Simulation summary

## NbRhSi [F-43m]
PET-OMAD-S (machine-learned potential) results
remark: without LO-TO splitting
ω_max(Γ): 303 1/cm

## Mn2Sb2Sr [P-3m1]
MS0 results
remark: not the ground state; doubtful: it relaxed to a cell whose proportions differ from the given one's by over 8%
electronic density of states near the Fermi level (within about 0.2 eV): 0.309 states/eV per atom
spin polarisation near the Fermi level: -58.16 %
highest spin moment of any atom: 4.403 Bohr magnetons

## CoRuTa [P63/mmc]
DFT-HSE06 results
formation energy: -0.20 eV per atom

## F [R-3m], 3 GPa
PBEsol+D3 results
computed smallest valence-to-conduction band gap at the same k-point: 2.122 eV

## AlAuCd2Se4 [I-42m]
N12 results
remark: without LO-TO splitting
ω_max(Γ): 339 1/cm

## Br6CdSn [R-3]
DFT-HSE06 results
lowest optical-branch frequency at the BZ center (negative for an imaginary mode): 37.95 1/cm

## CGe3PbSi3 [Amm2]
v2-sregTM results
electronic density of states near the Fermi level (within about 0.2 eV): 0.256 states/eV per atom

## Ca2O7Ta2 [Cmcm], 20 GPa
DFT-PBEsol results
computed smallest valence-to-conduction band gap at the same k-point: 2.964 eV

## ScNbCo4 [F-43m], +2% biaxial strain in the (110) plane
DFT-r2SCAN results
electronic density of states near the Fermi level (within about 0.2 eV): 1.280 states/eV per atom
strain-induced change in total energy: 11.53 meV per atom
direction-averaged in-plane stress σ_ip (positive for tension): 6.966 GPa

## Ge2In2Te5 [P-3m1]
HISS results
electronic density of states near the Fermi level (within about 0.2 eV): 0.183 states/eV per atom

## Al4N3P [Pm]
DFT-PBEsol results
mean atomic volume: 12.5 Å³ per atom

## ordered GaSn0.75Ge0.25Se [Cm]
HSE06+D3(BJ) results
remark: doubtful: it includes the strain energy of another functional's geometry
ΔE_mix vs. R-3m GaGeSe and R-3m GaSnSe: 4.262 meV per atom

## BiSe3Si [P-31m]
r2SCAN+D3(BJ) results
cell parameter a: 6.789 Å
length of lattice vector c: 6.882 Å
D_calc: 5.730 g/cm^3
mean nearest-neighbour distance: 2.424 Å
average bond length from Si to its 4 closest atoms: 2.288 Å

## Al2GaN3 [Immm], +1.5% (010) biaxial strain, out-of-plane dimension fixed
evGW0@r2SCAN results
computed smallest valence-to-conduction band gap at the same k-point: 4.288 eV
lab value: Al2GaN3 (alloy, P63mc): band gap 4.87 eV (film, optical transmittance and reflectance)

## BeLi2Se4Si [I-4]
DFT-HSE06 results
computed bandgap: 3.57 eV

## AgCuGa2La [I-4m2], fixed MgLaCuGa2 cell
DFT-r2SCAN results
mean nearest-neighbour distance: 2.734 Å
mean distance d_avg of the 4 nearest atoms from the Ag site: 2.586 Å

## 2H-Se2W
r2SCAN+D3(BJ) results
remark: without LO-TO splitting
ω_max(Γ): 311 1/cm
lab value: highest zone-centre phonon 310 cm⁻¹ (resonant Raman scattering)

## ordered Hg0.125Zn0.875S0.75Te0.25 [P3m1]
PET-OMat-S+D3(BJ) (machine-learned potential) results
stiffness matrix element C44: 21.18 GPa
polycrystalline Poisson's ratio ν (Hill average): 0.321
polycrystalline longitudinal sound velocity: 4.309 km s⁻¹
S-wave velocity of the polycrystalline material: 2.211 km s⁻¹
Θ_D (elastic): 261.9 K

## Mo2Al [Fmmm]
DFT-PBEsol results
bulk elastic modulus: 210 GPa

## BrCdClO2Sr2 [I4mm]
PBEsol+D3 results
electron effective mass: 0.31 m0

## I3Li7O2 [I4/mmm]
vdW-DF3-opt1 results
harmonic mean of the directional hole effective masses: 2.183 m0

## NbV2In3 [C2/m]
DFT-r2SCAN results
mean distance d_avg of the 12 nearest atoms from the In site: 2.942 Å

## ordered Mg0.25Zn0.75O [P-43m], uniaxial strain ε = -3% along [001]
MACE-MPA-0 (machine-learned potential) results
strain-induced change in total energy: 1.984 meV per atom
uniaxial stress σ (positive in tension): -1.579 GPa

## ordered CdS0.5Se0.5 [P3m1]
DFT-r2SCAN results
formation energy: -0.77 eV per atom

## ordered Mg0.5Hg0.5S0.75Se0.25 [P3m1], fixed Mg2Cd2S3Se cell
DD-PBE0 results
computed smallest valence-to-conduction band gap at the same k-point: 1.314 eV

## B2Fe [Pnma]
DFT-PBEsol results
remark: without LO-TO splitting
ω_max(Γ): 943 1/cm

## Li2MgZnBi2 [P-4m2]
LC-ωPBE results
mean atomic volume: 23.3 Å³ per atom

## LaCo3B2 [P6/mmm]
PBEsol+SOC results
computed bandgap: 0.00 eV

## rhombohedral ErFO
MACE-MPA-0+D3(BJ) (machine-learned potential) results
remark: without LO-TO splitting
ω_max(Γ): 491 1/cm

## HfSn2S6 [R-3], at 2 GPa
optB88-vdW results
lowest optical-branch frequency at the BZ center (negative for an imaginary mode): 21.91 1/cm

## Cu3GaSr [I4mm]
MACE-MPA-0 (machine-learned potential) results
mean atomic volume: 18.9 Å³ per atom

## Mo3NbV2 [C2/m]
DFT-r2SCAN results
D_calc: 8.804 g/cm^3
mean nearest-neighbour distance: 2.663 Å
cell parameter a: 9.219 Å
unit cell dimension b: 4.477 Å
length of lattice vector c: 5.360 Å
β angle of the conventional unit cell: 124.6 deg